DFT results

Ga5AlSbAs5 (No. 6)
functional: PBE
atomic volume: 24.8 Å³ per atom

zincblende InP, (001)-plane biaxial strain: +2%, cell clamped out of plane
functional: LDA+SOC
calculated bandgap energy: 0.00 eV
observed: unstrained InP (F-43m): band gap 1.35 eV (300 K)

Li2O (Fm-3m), +1.2% biaxial strain in the (001) plane
functional: PBE0@PBE
calculated Eg^dir: 7.390 eV

3C-SiC, P = 6 GPa
functional: r²SCAN
atomic volume: 10.1 Å³ per atom
observed: SiC (F-43m) at ambient pressure: volume 10.35 Å³/atom (diffraction)